Simulation summary

HSE06 predicts that Cu3Zn [I4/mmm, No. 139] has a volume of 12.5 Å3/atom.
SevenNet-l3i5 (machine-learned potential) predicts that SmTlSe2 [R-3m] has a volume of 30.8 Å3/atom.
r2SCAN predicts that Cs4AuCuAs2 [C2/m, No. 12] (uniaxial strain ε = -1.5% along [100]) has a static dielectric constant ε0 of 12.3.
PBEsol predicts that Na3LiBr4 [Pm-3m, No. 221] has a speed of sound (shear waves, polycrystal) of 1.994 km s⁻¹ and a Debye temperature derived from elastic moduli of 226.5 K.
r2SCAN gives AlB2N3 [P3m1, No. 156] a volume of 7.4 Å3/atom.
SevenNet-0 (machine-learned potential) gives TaTiW2 [P2/m, No. 10] (remark: without LO-TO splitting) a highest optical phonon frequency at Γ of 234 cm-1.
r2SCAN+D3(BJ)-ATM predicts that SrLa2ZnO5 [I4/mcm, No. 140] has a static dielectric constant ε0 of 50.0.
PET-OMat-S (machine-learned potential) predicts that CsMgAgSe2 [Cmme, No. 67] has a volume of 31.6 Å3/atom.
optB88-vdW predicts that CoSi [Pnma] (-2.4% biaxial strain in the (001) plane) has a density of states within about 0.2 eV of the Fermi energy of 0.507 states/eV per atom, a strain-induced change in total energy of 13.58 meV atom⁻¹ and a mean in-plane stress (negative in compression) of -8.204 GPa.
HSE06 predicts that CaLaPdZn2 [Imm2] (-1.2% biaxial strain in the (100) plane) has a volume of 22.7 Å3/atom.
PBEsol gives Y4P3Sb [Cmmm, No. 65] a formation energy from the elements of -1.52 eV per atom.
HSE06 gives MnFe2Si [Fm-3m] (remark: doubtful) a volume of 12.4 Å3/atom. In experiments on it, the volume is 10.92 Å³/atom (diffraction).